* MgMnIn4Se8 (R3m, rhombohedral), Bi-for-Se substitution (next to 3 In and 1 Mg), 1 in every 16 substituted: SevenNet-l3i5 (machine-learned potential) (remark: not the ground state) ΔE_sub 1.83 eV
* IrIn2O6 (Pnnm): DFT-HSE06 density of states within about 0.4 eV of the Fermi energy 0.199 states/eV per atom
* BaLa3, (11-20) thin film, ≈11 Å thick, Ba → Sr substitution at the outermost Ba sites: DFT-PBEsol mean nearest-neighbour (NN) spacing 3.534 angstrom, distance between the outermost atomic planes 10.65 angstrom, first-neighbor distance from a substitutional site to the film's host atoms 3.934 angstrom
* (001)-oriented Ta4In surface (I4/m, tetragonal), t_film = 6.9 Å: r²SCAN-L density of states within about 0.2 eV of the Fermi energy 0.855 states/eV per atom
* Re3P4 (P-1), neutral P vacancy (next to 1 P and 4 Re), 35-atom cell: DFT-r2SCAN mean radial shift ⟨Δr⟩ of the defect's first neighbours (negative if inward) 0.025 angstrom, maximum host-atom displacement 0.148 angstrom
* CoPtNi2 (P4mm), (110) surface, 5.5 Å film: DFT-PBEsol work function Φ 5.20 eV
* chalcopyrite CuInSe2 (I-42d): DFT-HSE06 mean atomic volume 24.9 Å3/atom; vs experimental value: volume = 24.30 Å³/atom (293 K, diffraction)
* Ag15HgAl8 (C2/m, monoclinic): DFT-r2SCAN (remark: doubtful: the k-mesh, or the interpolation on it, may be too coarse) b lattice parameter 11.56 angstrom